Calculated properties

compound & symmetry & system & expt. & functional & remark & volume [Å³/atom] \\
\hline
Bi1 O4 V1 & Cmcm & - & Bi1 O4 V1 (Pbcn): volume 13.51 Å³/atom (diffraction) & DFT (PBEsol) & - & 16.0 \\
Co5 Ni5 Pd2 & C2/m & -2% biaxial strain in the (010) plane & - & DFT (PBEsol) & - & 10.9 \\
C3 Ge4 Si6 Sn1 & Cm & -1.5% uniaxial strain along [100] & - & PET-OMat-S (machine-learned potential) & - & 16.6 \\
F6 Sb1 Tl1 & R-3 & - & - & DFT (r2SCAN) & doubtful: two programs disagree under PBEsol & 17.8 \\
Bi2 Ca4 O1 & I4/mmm & +0.5% uniaxial strain along [100] & - & DFT (r2SCAN) & - & 26.6 \\
Pd5Hg & C2/m & - & - & hybrid DFT (HSE06) & - & 15.8 \\
Cd5Hg3S8 & P3m1 & P3m1 order with 12% unlike pairs & - & BEEF-vdW & - & 27.1 \\
Ga1 S1 & P63/mmc & started as wurtzite & - & PET-OMat-S (machine-learned potential) & - & 22.2 \\
Br1 Cl1 In2 Te2 & Cm & - & - & r2SCAN+D3(BJ) & - & 34.5 \\
Ba2Ni4Zn3Ga & P-4m2 & - & - & DFT (r2SCAN) & - & 18.9 \\
ZnCd4S4Se & P1 & -1% uniaxial strain along [010] & - & DFT (r2SCAN) & - & 24.7 \\
Co1 Mn1 Zn2 & I4/mmm & at 9 GPa & - & DFT (PBEsol) & - & 11.6 \\
B4 Mn1 & Pnnm & +0.75% uniaxial strain along [001] & unstrained B4 Mn1 (C2/m): volume 7.33 Å³/atom (diffraction) & DFT (PBEsol) & - & 7.1 \\
Ca1 Cd12 Gd3 & P-6m2 & - & - & PET-OMat-S (machine-learned potential) & - & 24.7 \\
Al2 As3 B5 N4 & Imm2 & - & - & DFT (PBEsol) & - & 11.8 \\
Rb2MoOCl5 & I4mm & - & - & SevenNet-l3i5 (machine-learned potential) & - & 29.5 \\
Ge1 H4 & I-43m & - & - & HSE06+D3 & doubtful: two programs disagree under rev-vdW-DF2 & 15.7 \\
Al1 As8 Ga4 In3 & Pm & -1% biaxial strain in the (010) plane & - & DFT (LDA) & - & 23.9 \\
C2 N2 O6 S2 & C2/c & at 1.5 GPa & - & rVV10 & - & 12.0 \\
Al3 Si2 Y2 & C2/m & -3.6% biaxial strain in the (100) plane & unstrained Al3 Si2 Y2 (C2/m): volume 19.11 Å³/atom (293 K, diffraction) & DFT (PBEsol) & - & 17.7 \\
Ag2 Ge1 S2 Se2 Sr1 & P1 & P1 order with 56% unlike pairs & - & hybrid DFT (HSE06) & - & 24.5 \\
Bi1 Ga1 O3 & R-3c & - & - & MS0 & - & 11.7 \\
Nb3 Se1 Te7 W1 & R3m & - & - & r2SCAN+rVV10 & - & 26.1 \\
TaNi3AlGa & Pmma & - & - & MACE-MPA-0 (machine-learned potential) & - & 12.9 \\
Al1 Bi1 Ga1 N1 & Pmn21 & - & - & rev-vdW-DF2 & - & 19.9 \\
Au2 In1 & C2/m & - & - & DFT (PBEsol) & - & 18.7 \\
Al2 Pt1 Ru1 & P4/mmm & P4/mmm order with 67% unlike pairs & - & DFT (r2SCAN) & - & 13.6 \\
HfZr3Mo2Si4 & Amm2 & - & - & HSE12 & - & 16.8 \\
C16H12N8S2 & P-1 & - & volume 10.72 Å³/atom (153 K, diffraction) & MACE-MPA-0+D3(BJ) (machine-learned potential) & - & 11.0 \\
Ba1 O6 Sr1 Zr2 & Imm2 & -1% uniaxial strain along [100] & - & rigid-ion Morse (force field) & - & 14.5 \\
Cr1 Ga1 Ir1 Ru1 & R3m & +2% uniaxial strain along [1-100] & - & PET-OMat-S (machine-learned potential) & - & 13.9 \\
Ge1 Li2 Mg1 Se4 & I-42m & - & - & DFT (PBEsol) & - & 23.7 \\